Task: estimate the SevenNet-0 (machine-learned potential) result for cubic rubidium nickel fluoride (space group Pm-3m).
Answer: volume 14.2 Å³/atom
In the lab, RbNiF3 (P63/mmc) shows a volume of 14.09 Å³/atom (diffraction).

Q: What does rev-vdW-DF2 give for C₁₁H₂₄Cl₆Ga₂Te₂ (space group P-1) (1 GPa)?
A: The hole conductivity effective mass (directional harmonic mean) is 6.425 mₑ.